* BaBi2Nb2O9 in I4/mmm: HSE06 calculated direct gap Eg^dir 3.24 eV, calculated band gap with SOC 2.84 eV; vs experimental value: band gap 3.3 eV (powder, UV-visible absorption edge)
* NdScSe3 in Pnma: HSE06 (remark: 4f levels left out) calculated direct gap Eg^dir 0.87 eV
* copper beryllium gallium sulfide CuBe2GaS4 in I-42m: HSE06 calculated direct gap Eg^dir 3.56 eV
* strontium cobalt ruthenium oxide SrCoRuO5 in P21/c: HSE06 calculated direct gap Eg^dir 1.80 eV
* dysprosium tantalum oxide DyTaO4 in C2/c: HSE06 (remark: 4f levels left out) calculated direct gap Eg^dir 5.91 eV, calculated band gap with SOC 5.69 eV
* NaLi3(NH2)4 in I-4: HSE06+D3 calculated direct gap Eg^dir 4.52 eV, density ρ 1.34 g/cm^3, decomposition energy (negative if stable) 4 meV per atom
* Ag2GaBSe4 in I-4: HSE06 calculated direct gap Eg^dir 1.94 eV, density ρ 5.76 g/cm^3, decomposition energy (negative if stable) 25 meV per atom
* YScO2(O2) in Cm: HSE06 calculated direct gap Eg^dir 5.60 eV, calculated band gap with SOC 5.47 eV
* Ba4InSbO8 in Cmmm: HSE06 calculated direct gap Eg^dir 4.30 eV, calculated band gap with SOC 4.22 eV
* chalcopyrite CdSnP2 in I-42d: r2SCANh calculated direct gap Eg^dir 1.28 eV, calculated band gap with SOC 1.28 eV, density ρ 4.80 g/cm^3, decomposition energy (negative if stable) -27 meV per atom; vs experimental value: band gap 1.15 eV (chalcopyrite), band gap 1.17 eV (chalcopyrite, direct, lowest interband transition A), density 4.86 g/cm³ (chalcopyrite, from lattice constants)
* Ag2TeI4 in I4/m: HSE06 calculated direct gap Eg^dir 2.37 eV
* Ca2BiVO6 in Cmc21: HSE06 calculated direct gap Eg^dir 4.21 eV, calculated band gap with SOC 4.03 eV